When CrTl (space group Fd-3m, No. 227) is calculated with r2SCAN+rVV10, the density of states N(E) averaged over approximately E_F ± 0.2 eV is 0.457 states/eV per atom, the mean Fermi velocity ⟨v_F⟩ is 7.706 10⁵ m/s and the largest local magnetic moment (spin contribution) is 4.223 Bohr magnetons.
We ran BEEF-vdW on C3H6NSb (space group C2/c, No. 15) (at 4 GPa) and found that its atomic volume is 10.4 A^3/atom. Experimentally, C3H6NSb (C2/c) at ambient pressure has a volume of 12.48 Å³/atom (173 K, diffraction).